TiMo2C2 (space group Pbcn) by DFT-PBEsol -> energy of formation -0.49 eV/atom
Sn3BrCl5 (space group Amm2) by r²SCAN+rVV10 -> net moment 0.00 μB/atom
Cs2NiO3 (space group Cmcm) by r²SCAN+U -> largest atomic moment 1.14 μB, magnetisation 0.00 T, lead of parallel spins over the best other order -13 meV per magnetic atom
CsRbPt (space group Pnma) by DFT-PBE -> volume 40.0 Å³/atom
low-temperature LaIr2Si2 by DFT-PBE -> volume 17.8 Å³/atom; vs measured: volume 17.18 Å³/atom (diffraction)
NbTe3Br6 (space group P1) by r²SCAN+rVV10 -> calculated least direct gap 0.92 eV
RbCuSe (space group P63/mmc) by DFT-HSE06 -> net moment 0.00 μB/atom
Pb(SCN)Cl (space group Pnma) by r²SCAN+rVV10 -> density 4.88 g/cm³, energy above competing phases 173 meV/atom, cohesive energy 4.41 eV/atom